Simulation summary

Task: estimate the SevenNet-0 (machine-learned potential) result for cubic potassium fluorosilicate [Fm3̄m, no. 225].
Answer: average volume per atom 15.7 Å³ per atom
Experiment gives it a volume of 14.99 Å³/atom (diffraction).